DFT results

marcasite-type iron diselenide
functional: r2SCAN
electronic dielectric constant: 18.09
min. optical phonon freq.: 153 cm⁻¹
highest zone-centre phonon wavenumber with the longitudinal-optical (LO) correction: 353 cm⁻¹
maximum refractive index n over all polarization directions: 4.51
mean Born effective charge Z* of iron: -4.05 e

BaNbO2N (P4mm)
functional: PBEsol
V/N: 14.2 Å^3/atom

alpha-GeSe (Pnma)
functional: r²SCAN+rVV10
magnetic moment per atom: 0.00 μB per atom

ZrVO3(PO4) (C2/m)
functional: r2SCAN
volumetric mass density: 2.62 g/cm^3
signed distance to the hull of all other phases (positive above): 3 meV/atom
cohesive energy (E_coh): 6.24 eV per atom

RbPb3O3F3 (R3)
functional: HSE06
calculated smallest valence-to-conduction band separation at the same k-point: 2.30 eV

GeSbAsO6 (P312)
functional: r²SCAN+rVV10, calibrated
antimony-121 chemical isomer shift: -12.36 mm/s

LiMgPtSi (F-43m)
functional: r2SCAN
heat of formation: -0.67 eV per atom

MgGaI3 (R-3)
functional: an optimally tuned hybrid (PBE-based)
tuned amount of Fock exchange in the short range: 43.6 %
second central moment of the Wannier function used in the tuning procedure: 2.54 Å²

Ge2C (P4_2/ncm)
functional: BEEF-vdW
V/N: 16.5 Å^3/atom

Cs2Cu3Se3 (Cm)
functional: PBEsol
V/N: 25.5 Å^3/atom

Na2BaFeH6 (F-43m)
functional: r2SCAN
magnetic moment per atom: 0.00 μB per atom

BaBiO2Cl (Cmcm)
functional: HSE06 with spin-orbit coupling
calculated energy gap: 4.08 eV
experiment: band gap 3.71 eV (powder, UV-vis diffuse reflectance)

Ba5Zn2Ga3Pb (P-6m2)
functional: r2SCAN
resistivity ρ at 300 K: 56.8 μΩ cm

Pd5In4Ga (P4/mmm), wavelength: 800, thickness: 10
functional: r2SCAN
minimum principal-axis plasma energy ħω_p,min: 6.43 eV
ratio of the two largest principal plasma energies (smaller/larger): 1
R(800 nm): 86 %
−ε′/ε″ (800 nm): 2.82
CIE L*: 74
CIELAB a*: 3

RbPt2S3 (R-3m)
functional: r²SCAN+rVV10 with independent particles and r²SCAN+rVV10's gap, where absorption reaches 1 per μm
absorption onset (α = 1 μm⁻¹): 1.47 eV

Ba(N3)2 (barium azide) (C2/m)
functional: HSE06
remark: without LO-TO splitting
highest Γ-point phonon frequency: 2215 cm⁻¹

NbSbO4 (Cc)
functional: r²SCAN+rVV10
volumetric mass density: 5.71 g/cm^3
cohesive energy (E_coh): 5.84 eV per atom
experiment: NbSbO4 (stibiocolumbite, Pna21): density 5.68 g/cm³

Rb2HgO2 (I4/mmm)
functional: r2SCAN
electronic dielectric constant: 2.94
lowest zone-center optical phonon frequency: 61 cm⁻¹
highest zone-centre phonon wavenumber with the longitudinal-optical (LO) correction: 672 cm⁻¹

Li3Cu3V2Se8 (R3m)
functional: r2SCAN
electron effective mass m*: 3.45 m_0

Li2InSb (Fm-3m)
functional: r2SCAN
V/N: 21.0 Å^3/atom

CuGeBO4 (I-4)
functional: HSE06
calculated smallest valence-to-conduction band separation at the same k-point: 2.72 eV

MgCdSi2As4 (I-4)
functional: HSE06
calculated energy gap: 1.87 eV

Sr3PbO4 (Fmm2), start: r²SCAN
functional: GW (G0W0 from r²SCAN)
calculated energy gap: 3.92 eV

NaLiBaZn (P4mm)
functional: r2SCAN
volumetric mass density: 3.07 g/cm^3
signed distance to the hull of all other phases (positive above): 97 meV/atom
cohesive energy (E_coh): 1.56 eV per atom
density of states at the Fermi level: 0.36 per eV per atom